[GLLB-SC] ordered Ba0.5Sr0.5Mg2Sb2 (P-3m1), lattice parameters set to BaSrMg4Bi4 values: calculated band gap = 2.0 eV
[rSCAN] scandium niobate (ScNbO4) (P-4m2), lattice parameters set to YNbO4 values: calculated band gap = 2.3 eV; vs lab value: unstrained ScNbO4 (monoclinic wolframite-type, P2/c): band gap = 4.8 eV (powder, UV-vis diffuse reflectance)
[LDA] B5N3P2 (R3m): calculated band gap = 0.0 eV
[LAK] ordered Ba0.5Sr0.5ZrO3 (P4/mmm): calculated band gap = 4.0 eV
[PBE] VSnS2Se2 (P-6m2), external pressure of 6 GPa: calculated band gap = 0.0 eV
[rSCAN] ordered IrGe0.125Si0.875 (R3): calculated band gap = 0.0 eV
[B3LYP] Al2NP (P3m1), -1.5% isotropic strain within the (0001) plane: calculated band gap = 0.6 eV
[HSE06@PBE] AlB5N6 (P-62m), -1.5% uniaxial deformation along [1-100]: calculated band gap = 5.2 eV
[HSE06@PBE] bixbyite indium(III) oxide: calculated band gap = 2.5 eV; vs lab value: band gap = 2.8 eV (cubic, direct)
[SCAN] Co3N4 (Fd-3m): calculated band gap = 0.0 eV
[PBEsol] TaNbCN (P4/mmm), -1.2% isotropic strain within the (100) plane: calculated band gap = 0.0 eV
[PBE+D3(BJ)] Ga4N3P (P3m1), -4.5% isotropic strain within the (10-10) plane: calculated band gap = 0.0 eV
[GW (G0W0 from PBEsol)] LN (LiNbO3) (Amm2): calculated band gap = 4.3 eV; vs lab value: LiNbO3 (R3c): band gap = 4.09 eV (UV absorption edge)
[GW (G0W0 from PBE)] cubic PTO (Pm-3m): calculated band gap = 2.8 eV
[HSEsol] Eu3O2S (P-3m1): calculated band gap = 0.0 eV
[r2SCAN] Co3Sn2 (R-3m), (0001) biaxial strain, ε_∥ = +4.5%, ε_⊥ = 0: calculated band gap = 0.0 eV
[HSE06@PBE] ordered W0.25Mo0.75S2 (P-6m2), +1% isotropic strain within the (0001) plane: calculated band gap = 1.2 eV
[HSE06@PBE] alpha-sodium molybdate, -1% uniaxial deformation along [001]: calculated band gap = 6.3 eV; vs lab value: unstrained Na2MoO4 (Fd-3m): optical gap = 4.57 eV (absorption edge from [F(R)hv]^2 plot, UV-Vis diffuse reflectance)
[HSE06@PBE] LiAgTaNbO6 (R3): calculated band gap = 4.1 eV
[HSE06@PBE] ordered InP0.8As0.2 (I-4): calculated band gap = 0.9 eV
[MS2] ordered Ge0.5Sn0.5O2 (Cmmm): calculated band gap = 1.3 eV
[r2SCAN+rVV10] Sr2PbSnO6 (P4/mmm) (remark: doubtful: so small a gap may close between the k-points): calculated band gap = 0.0 eV
[PBE] Ba2ScVN4 (P4mm), -3.6% isotropic strain within the (100) plane: calculated band gap = 0.0 eV
[AM05] YLaSi2O7 (C2): calculated band gap = 4.9 eV
[HSE06@PBE] sodium carbide (NaC) (I4_1/acd): calculated band gap = 4.6 eV
[HSE06@PBE] BaBiS2F (P4/nmm): calculated band gap = 1.3 eV
[PBEsol] full-Heusler TaFe2Al (Fm-3m): calculated band gap = 0.3 eV
[HSE06@PBE] Ca2GaTaN4 (P4mm), lattice parameters set to Sr2GaTaN4 values: calculated band gap = 2.1 eV
[HSE06@PBE] cinnabar-type mercuric telluride, +1% isotropic strain within the (0001) plane: calculated band gap = 1.2 eV; vs lab value: unstrained HgTe (F-43m): band gap = 0.0 eV (300 K)
[GW (G0W0 from PBE)] β-H2CdO2, -0.5% uniaxial deformation along [0001]: calculated band gap = 3.3 eV; vs lab value: H2CdO2 (P-3m1): band gap = 4.45 eV (nanostructure, 40 nm, optical absorption)
[PBE] Mg6CdFeO8 (P4/mmm), (001) biaxial strain, ε_∥ = +1%, ε_⊥ = 0: calculated band gap = 0.0 eV
[HSE06] RuFeBr6, sheet, ε_biax = -0.8% in plane (remark: doubtful): calculated band gap = 0.0 eV